{"compound": "RuCo5Ni", "space_group": "R3m", "system": "(11-20) surface, 6.3 Å film", "method": "PBEsol", "total magnetic moment per atom [μ_B/atom]": 1.3}
{"compound": "(11-20) C2GeSZr4 surface", "space_group": "P-6m2, No. 187", "system": "d_slab = 8.4 Å", "method": "r2SCAN", "theoretical bandgap energy [eV]": 0.0}
{"compound": "PdNi2Sn4", "space_group": "C2/m", "system": "(001) surface, 10.1 Å film", "method": "r2SCAN", "mean nearest-neighbour (NN) spacing [Å]": 2.582, "film thickness measured between the outermost atomic centers [Å]": 8.472, "smallest interatomic separation [Å]": 2.467}
{"compound": "BaAg3Sn", "space_group": "I4mm", "system": "(100) surface, 7.4 Å film", "method": "HSE06", "DOS within ~0.2 eV of EF [states/eV per atom]": 0.470}
{"compound": "Mg2SiGeO6", "space_group": "C2/m", "method": "vdW-DF-cx", "remark": "doubtful: it includes the strain energy of another functional's geometry", "mixing enthalpy with respect to Cmcm MgSiO3 and Cmcm MgGeO3 [meV/atom]": 11.65}
{"compound": "orthorhombic CaGeO3 perovskite", "method": "PBEsol", "cell parameter a [Å]": 5.304, "lattice parameter b [Å]": 7.454, "c lattice constant [Å]": 5.260, "measured": "a = 5.27 Å (single crystal, 295 K, single-crystal XRD, on the paper's own axes)"}
{"compound": "Ag2CdGeTe4", "space_group": "I-4, No. 82", "system": "neutral vacancy on the silver sublattice (V_Ag) (site 1 of 2), pure-element reservoirs, 32-atom supercell", "method": "LDA", "remark": "doubtful: it includes the strain energy of another functional's geometry", "formation energy E_f [eV]": 0.7}
{"compound": "ordered Mg0.25Cd0.25Hg0.5Se", "space_group": "I-42m, No. 121", "system": "zinc-for-cadmium substitution (Zn_Cd), 1 in every 4 substituted", "method": "r2SCAN", "cell parameter a [Å]": 6.098, "c lattice constant [Å]": 12.09, "average bond length at the dopant site (4 nearest neighbors) [Å]": 2.481, "ΔV/V (per-atom volumes) [%]": -1.460}
{"compound": "As5Ga2In5P2", "space_group": "Cm, No. 8", "method": "r2SCAN", "cell parameter a [Å]": 7.254, "lattice parameter b [Å]": 4.188, "c lattice constant [Å]": 24.14}
{"compound": "RuPb2", "space_group": "I4/mcm", "method": "HISS", "Debye temperature from elastic wave velocities [K]": 221.8}
{"compound": "Hf2S9SeSn3", "space_group": "Cm, No. 8", "method": "TASK", "electron effective mass [m₀]": 0.59}
{"compound": "(001) CaGe6Mn4 surface", "space_group": "I-42m, No. 121", "system": "d_slab = 8.7 Å", "method": "HSE06", "remark": "doubtful", "workfunction [eV]": 5.0}
{"compound": "akimotoite (MgO3Si)", "system": "iridium-for-silicon substitution (Ir_Si), 1 in every 14 substituted", "method": "DD-r2SCANH", "theoretical highest occupied to lowest unoccupied eigenvalue gap [eV]": 3.682, "net spin magnetic moment per cell [μ_B]": 1, "largest atomic spin magnetic moment [μ_B]": 0.767}
{"compound": "PdTa2", "space_group": "Fmmm, No. 69", "system": "niobium-for-tantalum substitution (Nb_Ta), 1 in every 18 substituted", "method": "HSE06", "DOS within ~0.4 eV of EF [states/eV per atom]": 0.644}
{"compound": "(100) Ag3Zr4 surface", "space_group": "I4/mmm, No. 139", "system": "d_slab = 6.7 Å", "method": "EAM (force field)", "specific surface energy [J/m^2]": 1.4}
{"compound": "(001) AlPdY surface", "space_group": "Pnma, No. 62", "system": "d_slab = 3.8 Å", "method": "HSE03", "workfunction [eV]": 2.8}
{"compound": "C6Hf3NbTa2", "space_group": "P-1, No. 2", "system": "neutral vacancy on the hafnium sublattice (V_Hf) (site 1 of 2), pure-element reservoirs, 24-atom supercell", "method": "PBEsol", "formation energy E_f [eV]": 7.0}
{"compound": "Nb5Fe", "space_group": "Cmmm", "system": "(100) surface, 4.5 Å film", "method": "PBEsol", "workfunction [eV]": 4.4}
{"compound": "C2Nb4PZn", "space_group": "P-6m2, No. 187", "method": "r2SCAN", "DOS within ~0.4 eV of EF [states/eV per atom]": 0.315}
{"compound": "BCl2O3RbZn2", "space_group": "R32, No. 155", "system": "germanium-for-boron substitution (Ge_B), 1 in every 4 substituted", "method": "PBEsol", "net spin magnetic moment per cell [μ_B]": 1, "largest atomic spin magnetic moment [μ_B]": 0.122}
{"compound": "B1 BrNa", "method": "PBEsol", "volume per atom [Å3/atom]": 26, "measured": "volume = 26.64 Å³/atom (diffraction)"}
{"compound": "(001) CuPdSn surface", "space_group": "I4/mmm, No. 139", "system": "d_slab = 20.3 Å", "method": "HSEsol", "workfunction [eV]": 4.6}
{"compound": "ordered AlP0.5Sb0.5", "space_group": "Fdd2, No. 43", "method": "rSCAN", "remark": "doubtful", "electron effective mass [m₀]": 0.33}
{"compound": "(010) InLa2O6Sc surface", "space_group": "P2_1/c, No. 14", "system": "d_slab = 8.5 Å", "method": "MACE-MPA-0 (machine-learned potential)", "specific surface energy [J/m^2]": 1.1}
{"compound": "(11-20) AgAl3Cu3 surface", "space_group": "R3m, No. 160", "system": "d_slab = 5.5 Å", "method": "LDA", "remark": "doubtful: the cells may differ in a second way, such as a distortion that only some of them made, so their differences needn't come from the stated change", "DOS within ~0.2 eV of EF [states/eV per atom]": 0.375}
{"compound": "(001) Cl2F2Fr2Hg surface", "space_group": "I4/mmm, No. 139", "system": "d_slab = 8.0 Å", "method": "PBEsol", "specific surface energy [J/m^2]": 0.0}
{"compound": "Ca6ZrSe8", "space_group": "Fm-3m", "system": "neutral H interstitial, 30-atom cell", "method": "MVS", "remark": "doubtful: the moment doesn't fit the electron count, so bands are partly filled on this k-mesh", "net spin magnetic moment per cell [μ_B]": 0.555, "largest atomic spin magnetic moment [μ_B]": 0.171}
{"compound": "(001) Ba5P4 surface", "space_group": "Cmce, No. 64", "system": "d_slab = 12.5 Å", "method": "HSE06", "mean nearest-neighbour (NN) spacing [Å]": 2.971, "film thickness measured between the outermost atomic centers [Å]": 10.77, "smallest interatomic separation [Å]": 2.250}
{"compound": "CoInIrSc", "space_group": "F-43m, No. 216", "method": "r2SCAN+rVV10", "formation energy per atom [eV per atom]": -0.5}
{"compound": "AgIn5La6", "space_group": "Cmmm, No. 65", "method": "PBEsol", "volume per atom [Å3/atom]": 29}
{"compound": "(001) As2Zr3 surface", "space_group": "Pnma, No. 62", "system": "d_slab = 10.1 Å", "method": "TASK", "DOS within ~0.2 eV of EF [states/eV per atom]": 0.552}
{"compound": "Hf5C4N", "space_group": "C2/m", "system": "(100) surface, 14.1 Å film", "method": "GAM", "workfunction [eV]": 4.0}